When stibnite-type Bi2S3 is calculated with HSE06, with r2SCAN's spin-orbit correction, the calculated band gap in the photodiode is 1.49 eV.
When cubic Ca2 Hg1 Tl1 in Fm-3m is calculated with r2SCAN, the density is 7.31 g/cm³, the energy above competing phases is -1 meV/atom, the cohesive energy is 2.25 eV/atom and the states at Fermi level is 0.52 per eV per atom.
When monoclinic O9 Sr2 V3 in Cc (gap: HSE06, wavelength: 270, thickness: 500) is calculated with an independent-particle absorption spectrum (r2SCAN+U, shifted to HSE06's gap), the calculated height of the onset of absorption above the band gap is 0.92 eV, the refractive index at 270 nm is 2.38 and the birefringence at 270 nm is 0.253.
When tetradymite-type Bi2Te2Se is calculated with Boltzmann equation in r2SCAN+rVV10, the share of the lattice thermal conductivity that is tunnelling between modes at 300 K by the Boltzmann equation in r2SCAN is 5.76 %, the ratio of the best direction's lattice thermal conductivity to the worst's at 300 K by the Boltzmann equation in r2SCAN is 3.39, the lattice thermal conductivity in its worst direction at 300 K by the Boltzmann equation in r2SCAN is 0.72 W/(m K), the mean width of the phonons, as a share of their frequency, at 300 K by the Boltzmann equation in r2SCAN is 3.09 % and the mean lattice thermal conductivity at 300 K by the Boltzmann equation in r2SCAN is 1.87 W/(m K). Experimentally, it has a thermal conductivity of 1.56 W/(m K) (total, zero Seebeck coefficient).
We ran HSE06 on InAsF6 in R-3 and found that its calculated band gap is 4.51 eV.
When tetragonal Ag1 Tb5 Tl4 in P4/mmm is calculated with r2SCAN, with independent particles, the film's extinction coefficient k at 193 nm is 2.00, the film's refractive index n at 193 nm is 0.91 and the thickness for an optical density of 3 at 193 nm is 57 nm.
When the monoclinic Ga2 O6 Ti7(111) surface in C2/m is calculated with r2SCAN, the work function is 3.66 eV.
When BaGa4O7 in Pnma is calculated with Boltzmann equation in r2SCAN, the share of the lattice thermal conductivity that is tunnelling between modes at 300 K by the Boltzmann equation in r2SCAN is 34.82 % and the mean width of the phonons, as a share of their frequency, at 300 K by the Boltzmann equation in r2SCAN is 3.09 %.
When cubic Nb3 Rh1 in Pm-3n is calculated with anisotropic Eliashberg theory in r2SCAN, the superconducting temperature by anisotropic Eliashberg theory in r2SCAN, with any correction for spin-orbit coupling is 0.4 K.
When monoclinic B1 Co2 Nb1 in P2_1/c is calculated with PBEsol, the net moment is 0.00 μB/atom.
We ran r2SCAN+rVV10 on monoclinic La3 S6 Sn1 in Cm and found that its bulk modulus is 60 GPa.
We ran r2SCAN on monoclinic As1 P3 Si2 Zn2 in C2 and found that its depth of absorption at 30.4 nm by TDDFT is 72.2 nm, its depth of absorption at 58.4 nm by TDDFT is 31.6 nm, its reflectance at 30.4 nm by TDDFT is 0.17 % and its reflectance at 58.4 nm by TDDFT is 6.4 %.
We ran HSE06 on ZrTeSe in P21/m and found that its net moment is 0.00 μB/atom.
When monoclinic Ca4 Cu1 in C2/m is calculated with r2SCAN, the phonon-limited resistivity at 300 K is 14.8 μΩ cm.
We ran r2SCAN+U on monoclinic Cu1 Mn2 O5 in C2/c and found that its largest atomic moment is 2.57 μB, its magnetisation is 0.75 T and its lead of parallel spins over the best other order is -52 meV per magnetic atom.
When BiTaO4 in I41/amd is calculated with r2SCAN+rVV10, the density is 8.07 g/cm³, the energy above competing phases is 202 meV/atom and the cohesive energy is 5.99 eV/atom. Measurements on BiTaO4 (phase not stated) find a density of 9.149 g/cm³ (from XRD lattice parameters).
We ran r2SCAN on the triclinic Ga2 O7 Si2(010) surface in P-1 and found that its surface energy is 0.51 J/m2.
We ran r2SCAN on Ag2PbO2 in C2/c and found that its volume is 17.7 Å³/atom. When Ag2PbO2 (C2/c) is measured, the volume is 17.30 Å³/atom (diffraction).
We ran r2SCAN on ZrTaB4 in P6/mmm and found that its width of the hyperbolic range of photon energy is 0.00 eV, its chroma C* is 11, its lightness L* is 79, its redness a* is 1, its yellowness b* is 11 and its least plasma energy over polarisations is 6.99 eV.
We ran strained cells' stresses (r2SCAN) on tetragonal As4 Pb1 Si1 Zn2 in I-4 (temperature: 900, bands: hse06, carriers: holes, doping: 19) and found that its longitudinal modulus, as AMSET was given it is 113 GPa.
When orthorhombic Be1 O4 Y2 in Pnma is calculated with r2SCAN, the density is 4.58 g/cm³, the energy above competing phases is 26 meV/atom and the cohesive energy is 6.92 eV/atom.
We ran r2SCAN+rVV10 on monoclinic Cd1 Cu2 Se4 Si1 in Pc and found that its volume is 22.2 Å³/atom.
We ran r2SCAN on tetragonal As1 Co1 O3 Sc1 Sr2 in P4/nmm (remark: the magnetic order is undecided) and found that its largest atomic moment is 0.65 μB, its magnetisation is 0.05 T, its size of the spin polarisation at Fermi level is 35 % and its lead of parallel spins over the best other order is 0.0 meV per magnetic atom.
We ran HSE06 on tetragonal Ba3 Hf2 O7 in I4/mmm and found that its calculated least direct gap is 5.29 eV.
When rhombohedral O6 Sc1 Y3 in R-3 (temperature: 300, mass of: Y, mass: 164.9) is calculated with Boltzmann equation in r2SCAN, with Y's mass set to 164.9, the mean lattice thermal conductivity at 300 K by the Boltzmann equation in r2SCAN, with one element's mass changed is 11.40 W/(m K), the lattice thermal conductivity in its best direction at 300 K by the Boltzmann equation in r2SCAN, with one element's mass changed is 11.91 W/(m K), the lattice thermal conductivity in its worst direction at 300 K by the Boltzmann equation in r2SCAN, with one element's mass changed is 10.38 W/(m K), the ratio of the best direction's lattice thermal conductivity to the worst's at 300 K by the Boltzmann equation in r2SCAN, with one element's mass changed is 1.15, the mean lattice thermal conductivity with one isotope of each element at 300 K by the Boltzmann equation in r2SCAN, with one element's mass changed is 11.40 W/(m K) and the mean width of the phonons, as a share of their frequency, at 300 K by the Boltzmann equation in r2SCAN, with one element's mass changed is 1.50 %.
We ran r2SCAN on the rhombohedral Ba2 O6 Sr1 Te1(0001) surface in R-3 and found that its surface energy is 1.08 J/m2.
When the monoclinic As1 N3 Sn1(11-1) surface in P2_1 is calculated with r2SCAN (remark: may be polar), the surface energy is 1.31 J/m2.
When the monoclinic Ag5 Au5 Zn2(31-3) surface in C2/m is calculated with r2SCAN, the work function is 4.71 eV.
When tetragonal Ba8 Br1 P5 in I-4 is calculated with r2SCAN+rVV10, the density is 4.73 g/cm³, the energy above competing phases is -32 meV/atom and the cohesive energy is 4.10 eV/atom. Experiment gives Ba1.6PBr0.2 (alloy, anti-Th3P4 type, I-43d) a density of 4.68 g/cm³.
When Cr2P4O13 in P21/c is calculated with Boltzmann equation in r2SCAN+U, the share of the lattice thermal conductivity that is tunnelling between modes at 600 K by the Boltzmann equation in r2SCAN+U is 49.31 % and the mean width of the phonons, as a share of their frequency, at 600 K by the Boltzmann equation in r2SCAN+U is 3.89 %.
When orthorhombic As3 K1 Si3 in Pbam is calculated with the Wannier-Mott model (on r2SCAN's masses and permittivity) (remark: by the Wannier-Mott model), the calculated binding energy of the exciton that the optical gap counts is 0.10 eV.
We ran r2SCAN on Lu2Mo3O12 in Pbcn and found that its shear modulus is 19 GPa and its Young's modulus is 48 GPa.